Compound & Symmetry & System & Theory & Volume [Å³/atom] & lab value \\
\hline
AlBiFe2O6 & R3 & -0.75% uniaxial deformation along [0001] & MACE-MPA-0 (machine-learned potential) & 11.5 & - \\
NaCl-type zinc telluride & - & - & PBE & 23.8 & ZnTe (F-43m): volume = 28.08 Å³/atom (diffraction) \\
La4Y2O9 & C2/m & (001) in-plane biaxial strain of +3% & PBE & 16.0 & - \\
NbW2Ta & P2/m & -2.4% biaxial strain in the (001) plane & PBE & 16.7 & - \\